Simulation summary

Q: What does r²SCAN+rVV10 give for ScInTe3 [Cmc21]?
A: The V/N is 33.1 Å3/atom.

Q: What does DFT-r2SCAN give for LaCO [C2/m]?
A: The V/N is 17.3 Å3/atom.

Task: estimate the DFT-HSE06 result for Sr2Al2SiO7 [P21].
Answer: V/N 13.5 Å3/atom

Q: What does DFT-HSE06 give for Be15SnGe16P32 [P-4]?
A: The V/N is 17.6 Å3/atom.

Q: What does vdW-DF-cx give for TaTe3 [Cmcm]?
A: The V/N is 25.8 Å3/atom.

Q: What does DFT-r2SCAN give for SnV2O7 [Pa-3]?
A: The V/N is 16.9 Å3/atom.

Task: estimate the DFT-r2SCAN result for NaPO2NH [R-3].
Answer: V/N 11.2 Å3/atom

Task: estimate the DFT-r2SCAN result for Fe3Al4 [I4/mmm].
Answer: V/N 12.7 Å3/atom

Task: estimate the r²SCAN+rVV10 result for Sb10Se3 [R-3m].
Answer: V/N 29.4 Å3/atom

Task: estimate the DFT-r2SCAN result for CoNb8Mo3O32 [P1].
Answer: V/N 13.9 Å3/atom

Q: What does r²SCAN+rVV10 give for Ga2Se2S [Imm2]?
A: The V/N is 23.7 Å3/atom.

When AgNb3O8 (Ibam) is measured, the volume is 11.16 Å³/atom (diffraction).
Q: What does DFT-r2SCAN give for AgNb3O8 [Ibam]?
A: The V/N is 11.2 Å3/atom.